Calculated properties

We ran r²SCAN+D3(BJ) on S3 Se5 W4 (Cm) (50% unlike-species pairs, Cm ordering) and found that its lattice parameter a is 26.30 angstrom, its lattice constant b is 3.250 angstrom, its unit-cell parameter c is 5.624 angstrom, its density ρ is 8.664 g/cm^3, its ⟨d_NN⟩ is 2.455 angstrom and its conventional-cell β is 102.0 °.
We ran DFT (PBE) on C4 Mo1 Nb1 W2 (Cmm2) and found that its cell volume per atom is 10.7 Å³/atom.
In the lab, Mg2Sn (Fm-3m) shows a shear modulus of 34.2 GPa (Voigt average from measured stiffnesses), a C11 of 82.4 GPa, a C12 of 20.8 GPa (300 K) and a C44 of 36.6 GPa (300 K). We ran r2SCAN meta-GGA on antifluorite Mg2Sn and found that its G_Hill is 36.72 GPa, its E_Hill is 87.33 GPa, its elastic constant C11 is 89.25 GPa, its elastic constant C12 is 25.61 GPa and its elastic constant C44 is 40.40 GPa.
We ran DFT (PBE) on Li8VO6 (R-3) (-2% biaxial strain in the (0001) plane) and found that its magnetization M is 0.07 μB/atom.
When Cl1 Cu1 Mg1 P1 (R3m) is calculated with PBE+D3(BJ), the cell volume per atom is 18.8 Å³/atom.
Measurements on unstrained Al2O3 (phase not stated) find an electronic permittivity of 3.1 and a refractive index of 1.76 (at 500 nm, bulk). We ran DFT (PBEsol) on theta-Al2O3 (C2/m) (+2% uniaxial strain along [001], other dimensions held) and found that its lowest Γ-point phonon frequency excluding acoustic modes (imaginary reported as negative) is 189.0 1/cm, its orientationally averaged electronic relative permittivity ε_r,∞ is 3.213 and its n_∞ (orientational average) is 1.792.
We ran DFT (PBEsol) on wurtzite AlN (P63mc) (-1% uniaxial strain along [0001]) and found that its reciprocal of the direction-averaged inverse hole effective mass is 0.667 mₑ, its E_strain is 1.030 meV atom⁻¹ and its σ (uniaxial, tension positive) is -3.054 GPa.
We ran DFT-LDA on In2TeSe (R3m) and found that its formation energy is -0.39 eV/atom.
We ran SCAN on In2GaAlO6 (P-6m2) (-0.8% uniaxial strain along [0001]) and found that its electron effective mass m* is 0.24 mₑ.
We ran DFT (PBEsol) on Ge2 Si4 W3 (Cm) and found that its N(E) within ~0.2 eV of E_F is 0.122 states/eV per atom.
When Au1 Pd1 (R-3m) (under uniaxial strain of +2.4% in the [1-100] direction, other dimensions fixed) is calculated with r2SCAN meta-GGA (remark: doubtful: the average over energy may be far from the value at the Fermi level itself, and can even change the other way), the N(E) within ~0.2 eV of E_F is 0.600 states/eV per atom.
When Mg1 O2 Zn1 (Pm) is calculated with DFT (PBE), the cell volume per atom is 9.9 Å³/atom.
We ran PET-OMat-S (machine-learned potential) on Nb1 Si4 Ti1 W2 (Pmm2) and found that its G_Hill is 43.55 GPa, its E_Hill is 120.2 GPa, its Poisson's ratio (Hill) is 0.380, its isotropic aggregate V_P is 5.153 km/s, its polycrystalline shear wave velocity is 2.264 km/s and its elastic Debye temperature θ_D is 307.4 K.
When Ge1 Hf1 O8 Si1 Zr1 (I-4) is calculated with HSE06@PBE, the theoretical E_g^dir is 6.285 eV.
When Cs2 Ge1 I6 Sn1 (P4/m) is calculated with PET-OMAD-S (machine-learned potential), the G_Hill is 9.06 GPa, the E_Hill is 23.32 GPa, the elastic constant C11 is 28.34 GPa, the elastic constant C12 is 18.08 GPa, the elastic constant C13 is 6.97 GPa and the elastic constant C33 is 43.41 GPa.
When Ga2CuIn (P4/mmm) is calculated with DFT-LDA, the N(E) within ~0.2 eV of E_F is 0.403 states/eV per atom and the average Fermi velocity is 12.19 10⁵ m/s.
We ran DFT (PBE) on Co4 Cr4 Ga7 (I4/mmm) and found that its formation energy is -0.03 eV/atom.
As measured, BP (F-43m) has a static permittivity of 11 (zincblende, 300 K). We ran PBE+D3 on zinc-blende BP (F-43m) and found that its static k value is 9.3.
We ran DFT-LDA on clinopyroxene MgGeO3 (C2/c) (+3.6% uniaxial strain along [001], other dimensions held) and found that its reciprocal of the direction-averaged inverse hole effective mass is 1.971 mₑ, its E_strain is 10.20 meV atom⁻¹ and its σ (uniaxial, tension positive) is 8.308 GPa.
When Ag1 Br1 Ni1 P1 (R3m) is calculated with r2SCAN meta-GGA, the N(E) within ~0.2 eV of E_F is 0.635 states/eV per atom and the average Fermi velocity is 2.618 10⁵ m/s.
When O6 Si2 Sn1 (C222) is calculated with PET-OMat-S (machine-learned potential), the cell volume per atom is 16.5 Å³/atom.
Experiment gives BaTiO3 (P4mm) an electron mass of 6.5 m_e (n-type). When cubic BaTiO3 (Pm-3m) (+1.5% shear strain between [001] and [110]) is calculated with DFT (PBEsol), the electron effective mass m* is 0.56 mₑ.
We ran SevenNet-0 (machine-learned potential) on Bi2 Ga1 In1 S6 (P-6m2) (+1.5% [0001] uniaxial strain) and found that its cell volume per atom is 25.3 Å³/atom.
We ran DFT (PBE) on Ir1 Pd1 Si4 Ti2 (Pm) (+0.75% [010] uniaxial strain) and found that its N(E) within ~0.2 eV of E_F is 0.559 states/eV per atom, its E_strain is 0.255 meV atom⁻¹ and its σ (uniaxial, tension positive) is 0.793 GPa.
We ran SevenNet-l3i5 (machine-learned potential) on Ge1 N2 O1 Si1 (P2_1) and found that its formation energy is -1.11 eV/atom.
When Mg2Ge (Fm-3m) is measured, the bulk modulus is 54.6 GPa (single crystal, from measured single-crystal elastic constants). We ran r2SCAN meta-GGA on cubic Mg2Ge and found that its bulk modulus B_0 is 56 GPa.
When Ge1 Ni2 Si1 (Pmm2) (+1.6% [100] uniaxial strain) is calculated with DFT (PBE), the lattice parameter a is 3.141 angstrom, the lattice constant b is 3.337 angstrom, the unit-cell parameter c is 4.800 angstrom, the density ρ is 7.197 g/cm^3, the ⟨d_NN⟩ is 2.367 angstrom and the minimum first-shell coordination distance d_min of Si is 2.336 angstrom.
When Al2 Ti1 (Cmmm) (under +5.4% shear between [010] and [100]) is calculated with MACE-MPA-0 (machine-learned potential), the E_strain is 13.65 meV atom⁻¹ and the τ is 5.140 GPa.
In the lab, O2 Ti1 (P42/mnm) shows a volume of 10.41 Å³/atom (diffraction). When O2 Ti1 (P3_221) is calculated with DFT (PBE), the cell volume per atom is 20.2 Å³/atom.
We ran DFT (PBEsol) on Ge1 O6 Pb1 Zr1 (P2) (remark: doubtful) and found that its reciprocal of the direction-averaged inverse hole effective mass is 6.078 mₑ.
When Fe2 Mn1 (Cmmm) is calculated with MEAM (force field) (remark: without LO-TO splitting), the highest-frequency Γ mode without LO–TO splitting is 271 1/cm.
We ran DFT (PBEsol) on MnCoPtNi (Imma) (-2% biaxial strain in the (001) plane) and found that its magnetization M is 1.29 μB/atom.